Simulation summary

BEEF-vdW run on cubic AuCo7 in Fm-3m finished: calculated band gap = 0.00 eV
HSE06+D3 run on monoclinic C8H6N2S6 in P21/c, P = 0.5 GPa finished: volume = 13.5 Å³/atom; vs measured: C8H6N2S6 (P21/c) at ambient pressure: volume = 13.60 Å³/atom (150 K, diffraction)